Calculated properties

La4Sb2N2Se (C2/m, No. 12) / r²SCAN+rVV10 / average volume per atom 29 Å³/atom
Rh2CoV (P4/mmm, No. 123) / r2SCAN / average volume per atom 13 Å³/atom
NaH2ICl8 (C2/m, No. 12) / r²SCAN+rVV10 / average volume per atom 24 Å³/atom
IrNbTi2 (Fm-3m, No. 225) / r2SCAN / average volume per atom 16 Å³/atom
RbHg2GaF8 (P-1) / r2SCAN / average volume per atom 15 Å³/atom
Sc4RhCu2Ag (R-3m) / r2SCAN / average volume per atom 18 Å³/atom
WGd2O6 (P2/c, No. 13) / r2SCAN / average volume per atom 13 Å³/atom
RbSb (P21/c, No. 14) / r²SCAN+rVV10 / average volume per atom 41 Å³/atom [expt.: volume = 41.24 Å³/atom (293 K, diffraction)]
Ta2GaN (P63/mmc) / r2SCAN / average volume per atom 14 Å³/atom
CaHg3Cl8 (Cm) / r²SCAN+rVV10 / average volume per atom 32 Å³/atom
Ir6CrW (P4/mmm, No. 123) / r2SCAN / average volume per atom 14 Å³/atom
AlMg3Sr4 (P4/mmm, No. 123) / r2SCAN / average volume per atom 35 Å³/atom
Ag2NaK2Cl7 (I4/mmm, No. 139) / r²SCAN+rVV10 / average volume per atom 26 Å³/atom
NbAsO4 (P21, No. 4) / r2SCAN / average volume per atom 17 Å³/atom
NpCaNa2F8 (I-4m2, No. 119) / r2SCAN / average volume per atom 13 Å³/atom
CuCoZr4 (P4/mmm, No. 123) / r2SCAN / average volume per atom 19 Å³/atom
ZnFe2C (R3m, No. 160) / r2SCAN / average volume per atom 10 Å³/atom
Y8GeSb4Se3 (R-3m) / r²SCAN+rVV10 / average volume per atom 27 Å³/atom
NH5VBP2O9 (P21/c, No. 14) / r²SCAN+U / average volume per atom 10 Å³/atom
AmGeF7 (P21, No. 4) / r2SCAN / average volume per atom 14 Å³/atom
C22H24S2 (P-1, No. 2) / r²SCAN+rVV10 / average volume per atom 9 Å³/atom [expt.: volume = 9.79 Å³/atom (300 K, diffraction)]
Cu2Pd9Sc (P4/mmm, No. 123) / r2SCAN / average volume per atom 15 Å³/atom
InSeF (C2/m, No. 12) / r²SCAN+rVV10 / average volume per atom 21 Å³/atom
Na4PuO4(OH)3·2H2O (P-1, No. 2) / r²SCAN+U / average volume per atom 11 Å³/atom [expt.: volume = 11.02 Å³/atom (100 K, diffraction)]